Computed values

We ran hybrid DFT (HSE06) on tetragonal CuGa4Al (space group I4/mcm) (remark: doubtful: it includes the strain energy of another functional's geometry) and found that its formation energy is 0.0 eV/atom.
We ran rev-vdW-DF2 on triclinic HfTiTa2Se8 (space group P-1) and found that its formation energy is -1.0 eV/atom.
We ran DFT-PBEsol on triclinic K2Sb2STe2Se (space group P1) and found that its formation energy is -0.6 eV/atom.
When tetragonal Mn2Co4PdPtNi8 (space group I-42m) is calculated with PET-OMat-S (machine-learned potential), the formation energy is 0.0 eV/atom.
We ran hybrid DFT (HSE06) on tetragonal Cd2OS (space group I-42d) and found that its formation energy is -0.9 eV/atom.
When a two-dimensional (2D) nanosheet of monoclinic AgGaP2S6 (space group C2) (1 layer) is calculated with PBEsol+D3(BJ) (remark: doubtful: it includes the strain energy of another functional's geometry), the formation energy is -0.3 eV/atom.
We ran DFT (r2SCAN) on orthorhombic ScPdIn2 (space group Cmcm) and found that its formation energy is -0.6 eV/atom.
We ran hybrid DFT (HSE06) on monoclinic La3Ni4Ga2 (space group C2/m) (remark: doubtful: it includes the strain energy of another functional's geometry) and found that its formation energy is -0.5 eV/atom.
We ran r2SCAN+D3(BJ) on monoclinic HfZrS3Te (space group Pm) and found that its formation energy is -1.6 eV/atom.
When monoclinic cadmium pyroniobate (Cd2Nb2O7) (space group C2/m) is calculated with DFT (LDA) (remark: doubtful: it includes the strain energy of another functional's geometry), the formation energy is -2.3 eV/atom.
When orthorhombic V5Re6Si (space group Cmmm) is calculated with PET-MAD-S 1.6 (machine-learned potential), the formation energy is -0.4 eV/atom.
We ran PET-OMat-S (machine-learned potential) on La2YB6 (space group R-3m) and found that its formation energy is -0.3 eV/atom.
We ran DFT (LDA) on orthorhombic Ga3AlSb4 (space group Amm2) (remark: doubtful: it includes the strain energy of another functional's geometry) and found that its formation energy is -0.1 eV/atom.
We ran hybrid DFT (HSE06) on As2S5 (space group Fdd2) and found that its formation energy is -0.1 eV/atom. Experimentally, As2S5 (phase not stated) has a formation enthalpy of -35 kcal/mol (298 K).
When Y3PtAu2In3 (space group P-62m) is calculated with vdW-DF3-opt1 (remark: doubtful: it includes the strain energy of another functional's geometry), the formation energy is -0.9 eV/atom.
We ran DFT-PBEsol on Mg2Si (space group P-62m) and found that its formation energy is -0.1 eV/atom. In experiments on Mg2Si (Fm-3m), the formation enthalpy is -67 kJ/mol, or -0.23 eV/atom.
We ran DFT (r2SCAN) on CoCrAs2 (space group Pmn21) (remark: doubtful: it includes the strain energy of another functional's geometry) and found that its formation energy is -0.2 eV/atom.
We ran DFT (r2SCAN) on tetragonal BaScP (space group P4/nmm) and found that its formation energy is -1.1 eV/atom.
When monoclinic La2Pd3PtAgGa3 (space group Cm) is calculated with DFT-PBEsol, the formation energy is -0.8 eV/atom.
When orthorhombic lithium cyanide (LiCN) (space group Pnma) is calculated with PET-OMat-S+D3(BJ) (machine-learned potential), the formation energy is -0.3 eV/atom. In experiments on it, the formation enthalpy is -121 kJ/mol.
We ran TPSS on SnGe (space group Cm) (remark: doubtful: it includes the strain energy of another functional's geometry) and found that its formation energy is 0.1 eV/atom.
We ran r2SCAN+D3(BJ) on a two-dimensional (2D) nanosheet of monoclinic Hf2TaSSe5 (space group Cm) (1 layer) and found that its formation energy is -1.3 eV/atom.
We ran TM on orthorhombic Ni2Al (space group Pnma) (remark: doubtful: it includes the strain energy of another functional's geometry) and found that its formation energy is -0.5 eV/atom.
We ran DFT-PBEsol on trigonal ScInW2O8 (space group P-3m1) and found that its formation energy is -2.3 eV/atom.
When ZrTeSe (space group Cm) is calculated with DFT (LDA), the formation energy is -1.1 eV/atom.
We ran hybrid DFT (HSE06) on monoclinic FeCo4Ge (space group C2/m) (remark: doubtful: it includes the strain energy of another functional's geometry) and found that its formation energy is 0.0 eV/atom.
When trigonal SrPb2Te3 (space group P-3m1) is calculated with DFT-PBEsol, the formation energy is -0.8 eV/atom.
When monoclinic Fe3Si4 (space group C2/m) is calculated with hybrid DFT (HSE06) (remark: doubtful: it includes the strain energy of another functional's geometry), the formation energy is 0.1 eV/atom.
We ran hybrid DFT (HSE06) on Ti2TaIr (space group P4/mmm) (remark: doubtful: it includes the strain energy of another functional's geometry) and found that its formation energy is -0.6 eV/atom.
When orthorhombic Ta2Ti3Pt3 (space group Cmmm) is calculated with MACE-MPA-0 (machine-learned potential), the formation energy is -0.6 eV/atom.
When orthorhombic YBi3O4Se2 (space group Amm2) is calculated with DFT-PBEsol, the formation energy is -1.5 eV/atom.
When hexagonal Sc3RuCo2Sn3 (space group P-62m) is calculated with PET-OMat-S (machine-learned potential), the formation energy is -0.5 eV/atom.